According to PET-OMat-S (machine-learned potential), Cs2TlFeF6 (Fm-3m, No. 225) has a volume per atom of 21 Å^3/atom.

At the DFT-PBE level, PtCo2Ni (P4/mmm) shows a volume per atom of 12 Å^3/atom.

At the DFT (LDA) level, SnF4 (I4/mmm, No. 139) ((001) in-plane biaxial strain of +0.8%) shows a volume per atom of 12 Å^3/atom. Experimentally, unstrained SnF4 (I4/mmm) has a volume of 13.01 Å³/atom (diffraction).

At the DFT-PBEsol level, Cd3In2SnO8 (Cm, No. 8) ((010) in-plane biaxial strain of +1.6%) shows a volume per atom of 14 Å^3/atom.

According to CHGNet 0.3.0 (machine-learned potential), alpha-CsCl (Pm-3m) has a volume per atom of 38 Å^3/atom. When CsCl (Pm-3m) is measured, the volume is 35.04 Å³/atom (diffraction).

At the DFT-PBEsol level, HfGeSi4N8 (I-4, No. 82) shows a volume per atom of 11 Å^3/atom.

According to PET-OMAD-S (machine-learned potential), MgSiSb2 (R3m) has a volume per atom of 30 Å^3/atom.

At the DFT-PBEsol level, ordered Cd0.5Hg0.5Se (Pmn2_1, No. 31) shows a volume per atom of 29 Å^3/atom.

At the DFT-PBEsol level, LuF3 (P-3c1) shows a volume per atom of 10 Å^3/atom.

According to DFT-r2SCAN, La3Pb (Pm-3m, No. 221) has a volume per atom of 33 Å^3/atom.

At the PBE+U level, Eu5Pt2Ga3 (Cmcm, No. 63) shows a volume per atom of 29 Å^3/atom.

At the MACE-MPA-0+D3(BJ) (machine-learned potential) level, SiO2 (C2, No. 5) shows a volume per atom of 17 Å^3/atom. Experiment gives SiO2 (P3121) a volume of 12.58 Å³/atom (diffraction).

At the SevenNet-l3i5 (machine-learned potential) level, Ba3ZrTi2O9 (P4mm, No. 99) shows a volume per atom of 14 Å^3/atom.

According to DFT-PBEsol, LiNbO3 (C2/m, No. 12) ((001) in-plane biaxial strain of -0.5%) has a volume per atom of 12 Å^3/atom. Experiment gives unstrained LiNbO3 (R3c) a volume of 10.61 Å³/atom (293 K, diffraction).

At the DFT (LDA) level, CdSnF6 (R-3) (remark: doubtful: it relaxed to a cell whose proportions differ from the given one's by over 8%) shows a volume per atom of 13 Å^3/atom. Measurements on CdSnF6 (R-3) find a volume of 15.06 Å³/atom (diffraction).

According to DFT-PBEsol, CrSb2 (Pnnm) (remark: not the ground state) has a volume per atom of 21 Å^3/atom. In experiments on it, the volume is 22.59 Å³/atom (diffraction).

At the DFT-r2SCAN level, hexagonal perovskite RbNiCl3 ([0001] axis strained uniaxially by +1%) shows a volume per atom of 25 Å^3/atom. When unstrained RbNiCl3 (P63/mmc) is measured, the volume is 24.74 Å³/atom (diffraction).

According to SevenNet-l3i5 (machine-learned potential), Al3Nb3N8 (Pm, No. 6) has a volume per atom of 14 Å^3/atom.

According to MACE-MPA-0 (machine-learned potential), NaLaZr2O6 (Imm2, No. 44) has a volume per atom of 14 Å^3/atom.

According to r²SCAN+SOC, TaW2 (Fmmm, No. 69) ((001) in-plane biaxial strain of +2.4%) has a volume per atom of 17 Å^3/atom.

According to rigid-ion Morse (force field), Ba2TiSnO6 (P4/mmm) (-1% biaxial strain in the (001) plane) has a volume per atom of 13 Å^3/atom.

According to CHGNet 0.3.0+D3(BJ) (machine-learned potential), HfSnSi2O8 (Pm, No. 6) has a volume per atom of 10 Å^3/atom.

According to SevenNet-0 (machine-learned potential), SnPb3S4 (Cmmm, No. 65) has a volume per atom of 27 Å^3/atom.

At the DFT-PBEsol level, B1 TaC ([111] axis strained uniaxially by -1%) shows a volume per atom of 11 Å^3/atom. In experiments on unstrained TaC (Fm-3m), the volume is 11.04 Å³/atom (diffraction).

At the revTPSS level, ordered SrSe0.25S0.75 (Pm-3m, No. 221) shows a volume per atom of 28 Å^3/atom.

According to EAM (force field), WRe (Cmmm) (+2% biaxial strain in the (100) plane) has a volume per atom of 15 Å^3/atom.

At the PBE+D3(BJ) level, ordered W0.5Mo0.5Te2 (Pmn2_1, No. 31) ((001) in-plane biaxial strain of +1%) (remark: doubtful: the cells may differ in a second way, such as a distortion that only some of them made, so their differences needn't come from the stated change) shows a volume per atom of 25 Å^3/atom.

At the EAM (force field) level, bcc Ni shows a volume per atom of 11 Å^3/atom. Experiment gives Ni (Fm-3m) a volume of 10.94 Å³/atom (diffraction).

According to PET-OMAD-S (machine-learned potential), galena (PbS) (Fm-3m, No. 225) (at 1.5 gigapascals) has a volume per atom of 25 Å^3/atom. Experimentally, PbS (Fm-3m) at ambient pressure has a volume of 26.06 Å³/atom (250 K, diffraction).

According to DFT-PBEsol, GaB12C2 (R-3m, No. 166) has a volume per atom of 8 Å^3/atom.

According to SevenNet-l3i5 (machine-learned potential), AgCrO2 (C2/m, No. 12) ((010) in-plane biaxial strain of +1.5%) has a volume per atom of 13 Å^3/atom. Experiment gives unstrained AgCrO2 (R-3m) a volume of 11.90 Å³/atom (diffraction).

At the PET-OMAD-S+D3(BJ) (machine-learned potential) level, InAl2B3N6 (Amm2, No. 38) shows a volume per atom of 10 Å^3/atom.